Calculated properties

crystal, symmetry, observed, method, remark, volume [Å^3/atom]
thortveitite-type In2Ge2O7, -, "volume 12.73 Å³/atom (300 K, diffraction)", DFT (r2SCAN), -, 13
HgMg3Te4, "Pmm2, orthorhombic", -, DFT (PBEsol), -, 34
ZnCd5B2P2O14, "P1, triclinic", -, SevenNet-l3i5 (machine-learned potential), -, 13
Hf6GaBi2, "P-62m, hexagonal", -, DFT (r2SCAN), -, 22
As5P, "Aem2, orthorhombic", -, rev-vdW-DF2, -, 22
Sr4Ir2O9, "P-3m1, trigonal", -, DFT (r2SCAN), -, 15
Y4AgZn, "P4/mmm, tetragonal", -, DFT (r2SCAN), -, 27
Co2PdPtNi5, "Cm, monoclinic", -, HSE12, doubtful: the cell isn't fully relaxed, 13
NiSn2, "Pnma, orthorhombic", -, r2SCAN+rVV10, -, 20
CaCu2P2, "P4/nmm, tetragonal", -, MACE-MPA-0 (machine-learned potential), -, 16
HfZrMo2Si2, "Pmn2_1, orthorhombic", -, DFT (r2SCAN), -, 17
GaSiO3, "P-31m, trigonal", -, hybrid DFT (HSE06), -, 11
Ca2Ag8BiSb, "P-4m2, tetragonal", -, hybrid DFT (HSE06), -, 22
CuZn2P2O8, "P-1, triclinic", -, r2SCAN+D3(BJ), -, 11
Nb6WRh, I4/mmm, -, DFT (r2SCAN), -, 17
Y4BiTe3, "Cmmm, orthorhombic", -, DFT (r2SCAN), -, 30
LaCu2P2, "I4/mmm, tetragonal", -, r2SCAN+SOC, -, 17
CaTi2WO8, "C2/m, monoclinic", -, hybrid DFT (HSE06), -, 12
LiCu2TaS4, "P-42m, tetragonal", -, DFT (r2SCAN), -, 23
Ca2ZnNAs, "P2_1/m, monoclinic", -, DFT (PBEsol), -, 19
MgSn2As2, "R-3m, rhombohedral", -, MACE-MPA-0 (machine-learned potential), -, 25
AgCuAsO4, I-4, -, DFT (r2SCAN), -, 14
NbB4, "C2/m, monoclinic", -, PET-OMat-S (machine-learned potential), -, 9
Ba2Pt2Ga3Pb, "P1, triclinic", -, PET-OMAD-S (machine-learned potential), -, 24